DFT results

CdBe4STe4 [Imm2] / MACE-MPA-0+D3(BJ) (machine-learned potential) / atomic volume 22.5 Å³/atom
CsSnIBr2 perovskite [P4/mmm], -2% [110] uniaxial strain / LDA / atomic volume 39.5 Å³/atom
InAlBi2 [P3m1] / r²SCAN / atomic volume 35.5 Å³/atom
hexagonal SnMoS4 [P-6m2], ε_biax = -2.4% in the (0001) plane / vdW-DF-C09 / atomic volume 18.8 Å³/atom
monoclinic Ge3Cl8 [P2_1/c] / rev-vdW-DF2 / atomic volume 24.3 Å³/atom
tetragonal RbCs4F3Br2 [P4/mmm] / PBE / atomic volume 30.9 Å³/atom
orthorhombic FePt2Ni [Cmmm], ε_biax = -1% in the (001) plane / CHGNet 0.3.0 (machine-learned potential) / atomic volume 13.4 Å³/atom
zinc-blende ZnS [F-43m], -1% uniaxial strain along [110] / r2SCAN+D3(BJ) / atomic volume 19.0 Å³/atom [measured: unstrained ZnS (F-43m): volume 19.78 Å³/atom (diffraction)]
Ni3Sn4 [C2/m], -1.5% uniaxial strain along [001] / PBEsol / atomic volume 17.4 Å³/atom [measured: unstrained Ni3Sn4 (C2/m): volume 17.86 Å³/atom (diffraction)]
tetragonal LaRhGe3 [I4mm], ε_biax = -3% in the (110) plane / optB88-vdW / atomic volume 20.2 Å³/atom
GeSn2N4 [Pm] / PET-MAD-S 1.6 (machine-learned potential) / atomic volume 15.1 Å³/atom
rhombohedral NaGdSSe [R3m] / MACE-MPA-0 (machine-learned potential) / atomic volume 25.1 Å³/atom
hexagonal ordered Ge1.5Si1.5N4 [P-6] / PBE / atomic volume 11.7 Å³/atom
tetragonal AgAuPb4 [I422] / PBE / atomic volume 26.9 Å³/atom
tetragonal tin tetrafluoride (SnF4) [I4/mmm], ε_biax = +0.8% in the (001) plane / r2SCAN+D3(BJ) / atomic volume 13.0 Å³/atom [measured: unstrained SnF4 (I4/mmm): volume 13.01 Å³/atom (diffraction)]
orthorhombic PbSnSTe [Pmm2], ε_biax = +0.5% in the (001) plane / PBE / atomic volume 32.4 Å³/atom